{"compound": "W2CoNi", "space_group": "Pmmm", "method": "revPBE", "calculated E_gap [eV]": 0.00}
{"compound": "NiAs-type PtSn", "space_group": "P6₃/mmc", "method": "PET-OMat-S (machine-learned potential)", "cell volume per atom [Å³ per atom]": 20.8, "experiment": "volume = 19.81 Å³/atom (diffraction)"}
{"compound": "ScYN₂", "space_group": "P4/nmm", "method": "r²SCAN", "mh* (harmonic average over directions) [m_0]": 0.370}
{"compound": "argutite (GeO₂)", "system": "(001) biaxial strain, ε = -3.6%", "method": "GGA-PBEsol", "strain perpendicular to the (001) plane [%]": 2.635}